Simulation summary

Within DFT-HSE06, Bi2WO6 (Aea2) is found to have a volume of 14.1 Å³/atom. When Bi2WO6 (Pca21) is measured, the volume is 13.55 Å³/atom (diffraction).
Within r2SCAN+rVV10, La3GdO (Pm-3m) is found to have a magnetic moment of 0.00 μB/atom.
Within DFT-r2SCAN, LiMg2Ag2 (100) (Cmcm) is found to have a work function of 3.89 eV.
Hf2ZrGaC (130) (Cmcm) was studied in DFT-r2SCAN, where its work function equals 3.94 eV.
Within Boltzmann equation in r2SCAN+rVV10, with S's mass set to 127.6, Zr3Te4S2 (C2/m) (temperature: 300, mass of: S, mass: 127.6) is found to have a mean width of the phonons, as a share of their frequency, at 300 K by the Boltzmann equation in r2SCAN, with one element's mass changed of 1.60 %, a share of the lattice thermal conductivity that is tunnelling between modes at 300 K by the Boltzmann equation in r2SCAN, with one element's mass changed of 3.00 %, a share of the heat-carrying phonons' scattering that is by four-phonon collisions at 300 K by the Boltzmann equation in r2SCAN, with one element's mass changed of 6.0 % and a free path beyond which half of the heat is carried at 300 K by the Boltzmann equation in r2SCAN, with one element's mass changed of 41.3 nm.
Within DFT-HSE06, CuSiAsS (R3m) is found to have a volume of 19.3 Å³/atom.
The (120) surface of Nb2Ni3Se8 (Pbam) (no spin) was studied in DFT-r2SCAN (remark: may be polar), where its surface energy equals 0.26 J/m2.
Within r2SCAN+rVV10, Ti4C3S (P6_3/mmc) is found to have a density of 4.80 g/cm³, an energy above competing phases of 11 meV/atom, a cohesive energy of 6.96 eV/atom and a states at Fermi level of 0.19 per eV per atom.
Mg5Se4S (I-4m2) was studied in HSEsol, where its electronic permittivity equals 4.20, its lowest optical vibration at Γ equals 56 cm⁻¹ and its highest vibration at Γ, with the longitudinal shift equals 382 cm⁻¹.
Within DFT-r2SCAN, NiSi2 (Fm-3m) is found to have a rise of the highest Raman-active line for 1% of linear compression of 21.1 cm⁻¹.
In2Ti2O7 (C2/m) was studied in r2SCANh, of the electrons alone, at long wavelengths, where its birefringence equals 0.085 and its refractive index equals 1.993.
Within Meep, on PBEsol, B2 CoAl (Pm-3m) (gap: HSE06) is found to have a mask's difference in best focus between two pitches of 5.4 nm and a contrast of the mask's dense lines of 97.1 %.
Within Boltzmann equation in PET-MAD, on a structure that the potential relaxed and DFT didn't, ordered In1.5Al0.5O3 (R-3) (temperature: 300) is found to have a mean lattice thermal conductivity at 300 K by the Boltzmann equation in a learned potential of 13.04 W/(m K), a lattice thermal conductivity in its best direction at 300 K by the Boltzmann equation in a learned potential of 14.10 W/(m K), a lattice thermal conductivity in its worst direction at 300 K by the Boltzmann equation in a learned potential of 10.93 W/(m K), a ratio of the best direction's lattice thermal conductivity to the worst's at 300 K by the Boltzmann equation in a learned potential of 1.29, a mean lattice thermal conductivity with one isotope of each element at 300 K by the Boltzmann equation in a learned potential of 13.05 W/(m K) and a mean width of the phonons, as a share of their frequency, at 300 K by the Boltzmann equation in a learned potential of 1.59 %.
Within DFT-r2SCAN, ZnSnSbP (I2_12_12_1) is found to have a formation energy of -0.14 eV/atom.
Within phonons at Γ and the response to a field (r2SCAN+rVV10), In2TeSe4 (C2/m) (temperature: 300, bands: hse06, carriers: electrons, doping: 19) is found to have a polar phonon's effective energy of 20 meV.
Within DFT-r2SCAN, PbSiO4 (I-4) is found to have a shear modulus of 8 GPa and a Young's modulus of 20 GPa.